At the vdW-DF-cx level, FeNbAs2Cl2 [P-6m2] (+2% biaxial strain in the (0001) plane) shows a V/N of 18.5 A^3/atom.
According to SevenNet-l3i5 (machine-learned potential), Al3Pt2 [R-3m] has a V/N of 15.5 A^3/atom.
At the r2SCAN level, NbAs [P63mc] shows a V/N of 21.4 A^3/atom. In experiments on NbAs (I41md), the volume is 17.39 Å³/atom (diffraction).
According to GFN1-xTB (tight binding), B1 lead selenide (+0.5% biaxial strain in the (111) plane) has a V/N of 26.1 A^3/atom. In the lab, unstrained PbSe (Fm-3m) shows a volume of 28.67 Å³/atom (298 K, diffraction).
At the PBE+rVV10L level, CdHgBe2S4 [P3m1] shows a V/N of 19.7 A^3/atom.
At the PBE level, bismuth selenochloride [Pnma] (at 4.5 GPa) shows a V/N of 26.2 A^3/atom.
At the PBE level, CoNi3Si4 [Pmc21] (+2.4% biaxial strain in the (001) plane) shows a V/N of 12.4 A^3/atom.
At the SevenNet-l3i5 (machine-learned potential) level, CaMg2As2 [P-3m1] shows a V/N of 23.8 A^3/atom. Experimentally, it has a volume of 23.26 Å³/atom (diffraction).
At the PBEsol level, rock-salt germanium monosulfide shows a V/N of 18.9 A^3/atom. Measurements on GeS (Pnma) find a volume of 20.48 Å³/atom (diffraction).
According to PET-OMat-S (machine-learned potential), CrCdSTe [P3m1] (+1% uniaxial strain along [1-100]) has a V/N of 22.3 A^3/atom.
According to SCAN, indium arsenide has a V/N of 28.2 A^3/atom. Measurements on it find a volume of 27.79 Å³/atom (diffraction).
At the PBEsol level, WMoGeSi3 [Amm2] shows a V/N of 13.7 A^3/atom.
At the revPBE level, Ge2SSe3 [C2] (-1% biaxial strain in the (100) plane) shows a V/N of 30.0 A^3/atom.
According to r2SCAN, InAu3O2 [Pmma] has a V/N of 19.2 A^3/atom.
According to SevenNet-0 (machine-learned potential), Pt2Ge [P63/mmc] (at 15 GPa) has a V/N of 14.7 A^3/atom.
At the AM05 level, rock-salt CdS [Fm-3m] shows a V/N of 19.8 A^3/atom. In the lab, CdS (F-43m) shows a volume of 24.81 Å³/atom (diffraction).
At the LDA level, B20 CoGe [P213] shows a V/N of 11.6 A^3/atom.
According to PBE+D3, CuAlAsBr [R3m] has a V/N of 21.6 A^3/atom.
According to PBE, CuAl3 [Pm-3m] has a V/N of 15.2 A^3/atom.
At the PBEsol level, Co3NiSi8 [Cmmm] (+1.6% biaxial strain in the (001) plane) shows a V/N of 12.8 A^3/atom.
According to MACE-MPA-0+D3(BJ) (machine-learned potential), ordered Ga0.5Al0.5As [Cm] (-1.6% uniaxial strain along [100]) has a V/N of 22.7 A^3/atom.
According to r2SCAN, CsCl-type LaHg has a V/N of 29.6 A^3/atom. In experiments on it, the volume is 28.25 Å³/atom (diffraction).
According to GFN1-xTB (tight binding), zirconium diselenide [P-3m1] (remark: doubtful: it relaxed to a cell whose proportions differ from the given one's by over 8%) has a V/N of 24.4 A^3/atom.
At the PBE+D3(BJ) level, ScNbS4 [P2/m] shows a V/N of 19.8 A^3/atom.
At the PBE level, YMn2Al2 [Imma] shows a V/N of 16.6 A^3/atom.
At the PBE level, Pb2ZrHfO6 [P4/mmm] shows a V/N of 14.5 A^3/atom.
According to PBE+U, Mn4PdO5 [P2/m] has a V/N of 12.8 A^3/atom.
According to rigid-ion Morse (force field), MgNiO2 [R-3m] has a V/N of 9.4 A^3/atom.
At the revPBE level, In2Ga2AsSb3 [R3m] shows a V/N of 32.7 A^3/atom.
According to PBE, Cd2Hg2SSeTe2 [Pmm2] has a V/N of 32.4 A^3/atom.
At the PBEsol level, ordered PbSe0.5S0.5 [P-4m2] shows a V/N of 36.9 A^3/atom.
According to PBE, HfZrTaO6 [P3m1] has a V/N of 10.8 A^3/atom.